Computed values

DFT (r2SCAN) gives H<sub>6</sub>K<sub>2</sub>Si in P6<sub>3</sub>mc an ion-clamped dielectric constant of 2.95, a lowest zone-center optical phonon frequency of 74 cm^-1 and a wavenumber of the highest vibrational mode at the Brillouin zone center with TO–LO splitting of 1819 cm^-1.
Measurements on AsCuMg (P4/nmm) find a volume of 16.31 Å³/atom (diffraction). hybrid DFT (HSE06) gives AsCuMg in P4/nmm a mean atomic volume of 16.6 Å3/atom.